DFT results

lonsdaleite (carbon) in P6$_3$/mmc, No. 194 (at 8 GPa) was studied in GFN1-xTB (tight binding), where its calculated lowest direct band-gap energy E$_{dir}$ equals 5.766 eV. When C (Fd-3m) at ambient pressure is measured, the smallest direct gap is 7.3 eV (ultraviolet reflectance with Kramers-Kronig analysis).
rock-salt RbCl in Fm-3m (at 4.5 GPa) was studied in GW (G₀W₀@LDA), where its calculated lowest direct band-gap energy E$_{dir}$ equals 8.202 eV. As measured, RbCl (Fm-3m) at ambient pressure has a band gap of 8.29 eV.